| crystal | symmetry | system | functional | remark | result | measured |
|---|---|---|---|---|---|---|
| Ag2 Ba3 Sn2 (010) surface | C2/m, No. 12 | 12.4-Å-thick slab | r2SCAN | - | surface energy 0.64 J/m² | - |
| Hf1 Sb1 Sc1 | P4/nmm, No. 129 | - | AM05 | - | D(E) averaged from about 0.4 eV below to about 0.4 eV above E<sub>F</sub> 0.807 states/eV per atom | - |
| Al1 Ca1 Ga1 Zn2 | - | thin (100)-oriented layer, thickness ≈ 10 Å, indexed as {100} in the underlying tetragonal cell, Cd substituted for the outermost Al | HSE06 | - | E<sub>vac</sub> − E<sub>F</sub> 3.87 eV | - |
| Ag<sub>2</sub>ZnAlF<sub>7</sub> weberite | - | Hg substituting for Ag (8-fold site), 1 out of 8 | PBEsol | doubtful | substitution energy E<sub>sub</sub> 0.49 eV | - |
| Ge2 Ni1 Ru3 Si1 Zr2 | Pm, No. 6 | - | r2SCAN | - | mean atomic volume 15.4 A^3/atom | - |
| Ge7 Si2 Sn5 | R3m, No. 160 | neutral Ge monovacancy (site 2 of 7), 42 atoms per supercell | r2SCAN | doubtful: a label or description may not fit the structure that was computed | mean radial displacement of the defect's first coordination shell (positive outward) -0.612 Å | - |
| Hf3 S2 Se6 Zr1 | Pm, No. 6 | - | rVV10 | - | electron band mass 0.49 m0 | - |
| Si1 Zr8 | I4/mmm, No. 139 | - | MACE-MPA-0 (machine-learned potential) | doubtful: it relaxed to a cell whose proportions differ from the given one's by over 8% | mean atomic volume 21.7 A^3/atom | - |
| GeSeTe | C2/m | sheet, 2 layers | PBEsol+D3(BJ) | - | E<sub>vac</sub> − E<sub>F</sub> 4.66 eV | - |
| Sr1 Tl1 (110) surface | Pm-3m, No. 221 | 14.2-Å-thick slab | PBEsol | - | D(E) averaged from about 0.2 eV below to about 0.2 eV above E<sub>F</sub> 0.612 states/eV per atom | - |
| MgCuZn2Se4 | I-42m | (100) surface, 11.2 Å film | HSE06 | - | electron affinity 3.69 eV | - |
| Fe1 Li1 O6 Pb2 | - | thin (010)-oriented layer, thickness: approx. 8 Å, indexing: ordered cell, substitution: Hf for outermost Pb | LDA | - | calculated E<sub>g</sub> 0.00 eV | - |
| Fe4Pt3Pd | P4/mmm | neutral H interstitial, 32-atom cell, from the pure elements | r2SCAN+rVV10 | doubtful: it includes the strain energy of another functional's geometry | formation energy 0.21 eV | - |
| N1 Sn1 Zr3 (100) surface | Cmcm, No. 63 | 5.1-Å-thick slab | r2SCAN | - | mean NN distance 2.354 Å; height difference between the highest and lowest nuclei in the film 4.272 Å; minimum atomic pair distance r<sub>min</sub> 2.150 Å | - |
| Li3PO4 | I-42m | - | PBEsol+D3(BJ) | doubtful | direction-averaged hole mass m<sub>h</sub> (harmonic mean) 6.473 m0 | - |
| Rb1 Sb1 Te2 | R3m, No. 160 | neutral F interstitial defect, 28-atom supercell, referenced to the pure elements | HSE06 | doubtful: it includes the strain energy of another functional's geometry | formation energy -2.58 eV | - |
| scheelite SrWO4 | I41/a | - | HSE06 | - | calculated E<sub>g</sub> 6.17 eV | - |
| Be1 C1 N2 | I-42d, No. 122 | Sb substituting for Be, 1 out of 12 | PBEsol | - | substitution energy E<sub>sub</sub> 5.38 eV | - |
| F6 In1 V1 Zn1 (11-20) surface | P312, No. 149 | 8.0-Å-thick slab | HSE06 | - | valence band maximum below the vacuum level 6.93 eV | - |
| Pt1 S6 Ta2 | C2/m, No. 12 | - | SOGGA | - | calculated E<sub>g</sub> 0.00 eV | - |
| C5 Ge1 Si6 | C222, No. 21 | neutral Si monovacancy (3-fold site), 48 atoms per supercell | evGW@r2SCAN | - | calculated widest gap in the density of states around E<sub>F</sub> 1.186 eV; calculated gap between the highest occupied and lowest unoccupied levels 1.186 eV | - |
| FeB<sub>2</sub> (iron diboride) | - | thin (10-10)-oriented layer, ≈10-Å-thick layer | PBEsol | - | a 2.787 Å; lattice constant b 6.703 Å; mean NN distance 1.831 Å; vertical distance between the top and bottom atoms 7.747 Å | - |
| Pt1 Si4 Ti3 | Pm, No. 6 | neutral Si monovacancy (site 3 of 4), 32 atoms per supercell | r2SCAN | - | D(E) averaged from about 0.4 eV below to about 0.4 eV above E<sub>F</sub> 0.549 states/eV per atom | - |
| Pb2SeTe | P4/mmm | - | HSEsol | - | calculated widest gap in the density of states around E<sub>F</sub> 0.717 eV; calculated gap between the highest occupied and lowest unoccupied levels 0.717 eV | PbSe0.5Te0.5 (alloy, Fm-3m): band gap = 0.3 eV (300 K, optical gap) |
| In6N5As | Cm | neutral H interstitial, 36-atom cell, from the pure elements | r2SCAN | - | formation energy 0.28 eV | - |
| RuS (ruthenium monosulfide) | P4/nmm, No. 129 | two-dimensional (2D) nanosheet, N = 4 layers | r2SCAN+D3(BJ) | - | E<sub>vac</sub> − E<sub>F</sub> 4.80 eV | - |
| Ge2 Mn2 Zr1 | - | thin (100)-oriented layer, thickness ≈ 8 Å, indices referred to the ordered cell | PBEsol+DMFT | - | highest long-lived on-site d-electron moment in the paramagnetic (PM) phase 3.074 μ_B; largest instantaneous d-electron local moment 3.325 μ_B | - |
| Fr2 H2 Pt1 | I4/mmm, No. 139 | - | r2SCAN+SOC | - | calculated E<sub>g</sub> 1.22 eV | - |
| ScNi4Cu | F-43m | neutral Ni vacancy, 24-atom cell | r2SCAN | - | spin polarization near E<sub>F</sub> -36.46 %; net magnetic moment of the simulation cell (spin only) 4.831 μ_B; maximum atom-resolved spin moment 0.454 μ_B | - |
| ZnTiO3 | Cmc21 | (010) surface, 13.7 Å film | WC | - | electron affinity 3.54 eV | - |
| K1 Na1 O2 Tl2 | Cm, No. 8 | - | r2SCAN | - | heat of formation -1.07 eV atom⁻¹ | - |
| La1 Sc1 Se2 | - | thin (11-20)-oriented layer, thickness ≈ 12 Å, indices referred to the ordered cell | r2SCAN | - | D(E) averaged from about 0.2 eV below to about 0.2 eV above E<sub>F</sub> 0.501 states/eV per atom | - |